| Compound | Space group | Case | experiment | Method | Remark | Result |
|---|---|---|---|---|---|---|
| CoRh | R-3m, rhombohedral | - | - | LDA (VWN) | - | net magnetization 1.1 μB per atom |
| tetragonal VLaO4 (110) surface | - | 7.9 Å thick film | bulk VLaO4 (monoclinic monazite, P21/c): band gap = 3.4 eV (powder, 300 K, diffuse reflectance) | HSE06 hybrid DFT | - | theoretical electronic band gap 4.4 eV |
| SnTiCo2O6 | R3, rhombohedral | - | - | DFT (PBE) | doubtful: it includes the strain energy of another functional's geometry | E_form -1.6 eV/atom |
| Al2Ga3InP6 | P1, triclinic | - | - | DFT (PBE) | - | lattice parameter a 3.944 Å; unit-cell edge length b 6.832 Å; c 10.44 Å |